At the LAK level, N incorporated on the C sublattice in rock salt GeC (Fm-3m) (substitution level 1/16) shows a D(E) averaged from about 0.4 eV below to about 0.4 eV above EF of 0.267 states/eV per atom.
At the DFT-PBEsol level, a (10-10) slab of Sn4Cu3Co (P-3m1) (7.0 Å thick) shows a surface formation energy of 1.14 J/m2.
At the DFT-PBE level, a neutral vacant Al site in Al3Rh (Pm-3m) (Al-rich limit, 32-atom supercell) (remark: doubtful: it includes the strain energy of another functional's geometry) shows an E_form of 0.09 eV.
At the DFT-PBE level, a (100) slab of Sn2Pb3SeTe4 (I4mm) (6.7 Å thick) (remark: doubtful: the gap is so narrow that the bands may be crossed or inverted) shows a computed lowest direct band-gap energy E_dir of 0.436 eV.
At the DFT-r2SCAN level, PbSrO3 (Imma) shows a G_Hill of 47.99 GPa, a Hill-averaged Young's modulus of 127.3 GPa, a Voigt-Reuss-Hill Poisson ratio ν_VRH of 0.327, a vL (polycrystal) of 4.943 km/s, a vt (polycrystal) of 2.508 km/s and a θD^el of 339.9 K.
At the PBE+D3(BJ) level, an ultrathin sheet of NbSe2 (P63/mmc) (2-layer-thick film) shows a D(E) averaged from about 0.2 eV below to about 0.2 eV above EF of 0.861 states/eV per atom.
At the DFT-PBEsol level, NiS (P42/mmc) shows a ΔEf of -0.39 eV per atom. When NiS (millerite, R3m) is measured, the formation enthalpy is -82 kJ/mol (298.15 K).
According to DFT-PBEsol, a (010) slab of NbTaO5 (P21/m) (7.7 Å thick) has an average distance from each atom to its closest neighbor of 1.868 Å, a film thickness (nucleus to nucleus) of 6.278 Å and a minimum interatomic distance of 1.830 Å.
At the DFT-r2SCAN level, neutral In on the Al site in Ga2InAlO6 (R3) (40-atom supercell, referenced to the pure elements) (remark: doubtful) shows an E_form of 4.21 eV.
According to DFT-PBE, a (001) slab of orthorhombic NiGe (Pnma) (5.8 Å thick) has a D(E) averaged from about 0.2 eV below to about 0.2 eV above EF of 0.572 states/eV per atom.
At the DFT-PBE level, As incorporated on the S sublattice in wurtzite CdS (P63mc) (25% As-doped, under -0.8% (0001) epitaxial strain) (remark: doubtful) shows a net spin magnetization integrated over the cell of 0.184 μB and a maximum local spin moment of 0.075 μB.
According to DFT-PBEsol, CdZnSSe (P3m1) (remark: doubtful: it includes the strain energy of another functional's geometry) has a ΔEf of -0.60 eV per atom.
At the PBE+D3(BJ) level, Ga substituting for V in WVS4 (P-6m2) (1 in 4) shows an a of 3.175 Å, a length of lattice vector c of 11.89 Å, a ⟨d⟩ from the doped site to its 6 NNs of 2.438 Å and an atomic volume change ΔΩ/Ω0 of 2.296 %.
At the DFT-PBE level, a (100) slab of BiCuSCl2 (Cmcm) (4.0 Å thick) shows a computed band-gap energy of 1.59 eV. As measured, bulk BiCuSCl2 (orthorhombic Cmcm) has a band gap of 1.25 eV (powder, UV-vis-NIR diffuse reflectance).
According to DFT-r2SCAN, Li2CdPd (Fm-3m) has an a of 6.204 Å.
According to DFT-PBE, Ge3As4 (P-43m) has an a of 5.524 Å.
At the BLYP level, CrV (Pm-3m) (remark: doubtful) shows a mixing enthalpy (reference states: V and Cr, both in space group Im-3m) of -86.99 meV/atom.
According to DFT-PBE, the (10-10) surface of PtSb2 (P-3m1) (13.8 Å film) has a D(E) averaged from about 0.2 eV below to about 0.2 eV above EF of 0.489 states/eV per atom.
At the DFT-PBEsol level, a (100) slab of AlB2N2P (Imm2) (6.7 Å thick) (remark: doubtful: the gap is so narrow that the bands may be crossed or inverted) shows a computed band-gap energy of 0.04 eV.
According to DFT-PBE, Bi incorporated on the Si sublattice (site 1 of 2) in ZrHfSi2O8 (I-4m2) (substitution level 1/6) (remark: doubtful) has an energy of substitution of 8.83 eV.
According to DFT-PBE, a (010) slab of Al3CuCoRu (Amm2) (4.1 Å thick) has a surface formation energy of 1.83 J/m2.
According to DFT-PBE, Sc2GaBN4 (Aem2) has a ΔEf of -1.09 eV per atom.
According to DFT (LDA), an ultrathin sheet of BP has an electron affinity of 4.41 eV.
At the DFT (LDA) level, WTaS4 (P-3m1) shows a D(E) averaged from about 0.4 eV below to about 0.4 eV above EF of 0.323 states/eV per atom.